DFT results

- In2CdSe3S (P1): MACE-MPA-0+D3(BJ) (machine-learned potential) volume 27.9 Å³ per atom
- hexagonal diamond Si (P63/mmc): LDA volume 19.6 Å³ per atom; vs experimental value: Si (Fd-3m): volume = 20.02 Å³/atom (diffraction)
- Nb2Ta2TiN5 (C2/m): GGA-PBEsol volume 10.3 Å³ per atom
- CoMoTa2 (Fm-3m): GGA-PBEsol volume 15.2 Å³ per atom
- ordered Hf0.5Ti0.5Si (P21/m): PET-OMAD-S (machine-learned potential) volume 15.7 Å³ per atom
- rhombohedral As: PET-OMat-S (machine-learned potential) volume 22.6 Å³ per atom; vs experimental value: volume = 21.52 Å³/atom (299 K, diffraction)
- Al5Mn2 (P4/mbm): PET-OMat-S (machine-learned potential) volume 14.6 Å³ per atom
- Ru3Ga4 (C2/m): GGA-PBEsol volume 16.2 Å³ per atom
- beta1-Cu3Al (Fm-3m): EAM (force field) volume 13.2 Å³ per atom
- Bi2Sb2Se3S3 (Pm): PBE+D3(BJ) volume 25.9 Å³ per atom
- ordered W0.2Mo0.8 (Fmmm): LDA volume 15.2 Å³ per atom
- CsCl-type AgLi (Pm-3m): PET-OMat-S (machine-learned potential) volume 16.1 Å³ per atom; vs experimental value: volume = 15.90 Å³/atom (diffraction)
- NbInS2Se2 (Pm): rev-vdW-DF2 volume 24.3 Å³ per atom
- bcc Fe (Im-3m): MEAM (force field) volume 11.7 Å³ per atom; vs experimental value: volume = 11.78 Å³/atom (diffraction)
- rocksalt BiSc: PET-OMAD-S (machine-learned potential) volume 26.1 Å³ per atom
- SnSi5Ge3C3 (Cm): PET-OMat-S (machine-learned potential) volume 16.4 Å³ per atom